- tetragonal Pb$_2$LaNbO$_6$ (space group No. 87): DFT (PBEsol) average volume per atom 15.1 Å³ per atom
- Mg2RhAl3 (space group R-3m): PET-MAD-S 1.6 (machine-learned potential) average volume per atom 16.7 Å³ per atom
- anti-NiAs-type NbN: PET-OMat-S (machine-learned potential) average volume per atom 10.9 Å³ per atom [experiment: volume = 10.55 Å³/atom (diffraction)]
- La2CuSi (space group Pmm2): DFT (r2SCAN) average volume per atom 24.1 Å³ per atom
- Pd3Zn (space group I4/mmm): DFT (LDA) average volume per atom 13.9 Å³ per atom
- rhombohedral Mg$_2$AlGa$_3$O$_8$ (space group No. 166): PET-MAD-S 1.6 (machine-learned potential) average volume per atom 10.1 Å³ per atom
- HfZr2TiN4 (space group P-6m2): r2SCAN+SOC average volume per atom 11.3 Å³ per atom
- NiSi2P3 (space group Imm2), +3% uniaxial strain along [100]: DFT (PBEsol) average volume per atom 17.2 Å³ per atom
- triclinic Lu$_3$CuO$_6$ (space group No. 2), uniaxial [100] strain of +2%: DFT (r2SCAN) average volume per atom 12.3 Å³ per atom
- barium hexafluorostannate (BaSnF6) (space group R-3m): DFT (LDA) average volume per atom 14.2 Å³ per atom
- Sr2MgIn3 (space group Cm): DFT (PBEsol) average volume per atom 29.1 Å³ per atom
- CaSnTe2 (space group P4/mmm), -3% biaxial strain in the (001) plane: PET-OMat-S (machine-learned potential) average volume per atom 31.2 Å³ per atom
- Ti2SiC (space group P4/mmm): DFT (PBEsol) average volume per atom 12.9 Å³ per atom
- tetragonal InGa$_2$ (space group No. 141): DFT (PBEsol) average volume per atom 20.7 Å³ per atom
- trigonal ZrNiAgAl (space group No. 164): DFT (r2SCAN) average volume per atom 16.5 Å³ per atom
- trigonal Cs$_3$RbNa$_2$P$_2$ (space group No. 156): DFT (PBEsol) average volume per atom 36.3 Å³ per atom